{"formula": "HgMg2S2Te", "sg": "P3m1, #156", "case": "uniaxial [0001] strain of -0.5%", "xc": "LDA", "volume [Å³/atom]": 26}
{"formula": "CeFeGa2", "sg": "Cmcm, #63", "xc": "r2SCAN+rVV10", "volume [Å³/atom]": 18}
{"formula": "K2CdGe", "sg": "Cmcm, #63", "case": "at 2 GPa", "xc": "MACE-MPA-0 (machine-learned potential)", "volume [Å³/atom]": 31}
{"formula": "Ni2PtCu4Al3", "sg": "P3m1, #156", "xc": "BEEF-vdW", "volume [Å³/atom]": 15}
{"formula": "Co7Ni", "sg": "I4/mmm, #139", "xc": "r2SCAN", "volume [Å³/atom]": 11}
{"formula": "Cs3Au2I", "sg": "P4/mmm, #123", "xc": "r2SCAN", "volume [Å³/atom]": 43}
{"formula": "NbVIr10", "sg": "C2/m", "xc": "PBEsol", "volume [Å³/atom]": 14}
{"formula": "CoNi6Cu5", "sg": "Immm, #71", "xc": "PBEsol", "volume [Å³/atom]": 11}
{"formula": "Ac2SeTeF2", "sg": "P-3m1, #164", "xc": "PBEsol", "volume [Å³/atom]": 24}
{"formula": "HfN (hafnium(III) nitride)", "sg": "P63/mmc, #194", "case": "NiAs-type input structure", "xc": "PBEsol", "volume [Å³/atom]": 12, "expt.": "HfN (Fm-3m): volume = 11.53 Å³/atom (diffraction)"}
{"formula": "In5NSb4", "sg": "R3m, #160", "xc": "LDA", "volume [Å³/atom]": 30}
{"formula": "Hf2SnS4Se2", "sg": "P3m1, #156", "case": "(0001) in-plane biaxial strain of +1.5%", "xc": "r2SCAN+rVV10", "volume [Å³/atom]": 24}
{"formula": "BaBe2ZnB2O6F2", "sg": "P-3, #147", "case": "at 4 GPa", "xc": "r2SCAN", "volume [Å³/atom]": 10}
{"formula": "KNaPH", "sg": "P3m1, #156", "case": "uniaxial [11-20] strain of -1.5%", "xc": "AM05", "volume [Å³/atom]": 23}
{"formula": "Li2HgSiS3Se", "sg": "Cc, #9", "xc": "PET-OMat-S (machine-learned potential)", "volume [Å³/atom]": 22}
{"formula": "FeAlGe", "sg": "I4mm, #107", "xc": "r2SCAN", "volume [Å³/atom]": 13}